r²SCAN predicts that rock-salt ZrS has an atomic volume of 17.8 Å³ per atom. In experiments on ZrS (P4/nmm), the volume is 19.88 Å³/atom (diffraction).

r²SCAN predicts that ordered Sr₃Ge₀.₇₅Si₀.₂₅O₂ (P4₂/nmc) has an incompressibility of 55 GPa.

r²SCAN predicts that ScCo₆Ge₆ (P6/mmm) has a mass density of 8.32 g cm⁻³, an E_hull (compound itself excluded from the hull) of 35 meV/atom, an atomisation energy per atom of 4.49 eV/atom and a Fermi-level density of states of 0.36 per eV per atom.

HSE gives K₂PdSe₂ (Cmc2₁) a theoretical minimum direct energy gap of 2.36 eV and a theoretical band gap including spin-orbit coupling of 2.01 eV.

r²SCAN predicts that CuSc₃O₆ (Ibca) has an incompressibility of 145 GPa.

r²SCAN gives Li₂Mg₅Ga₄Te₁₂ (I-4) an atomic volume of 32.1 Å³ per atom.

SCAN predicts that Sr3CaNb4Si2O14 (P21) has an atomic volume of 13.3 Å³ per atom.

r²SCAN+rVV10 predicts that the Be₃ZnGa₄As₄Te₄(110) surface (P222₁) has a surface formation energy of 0.64 J/m2.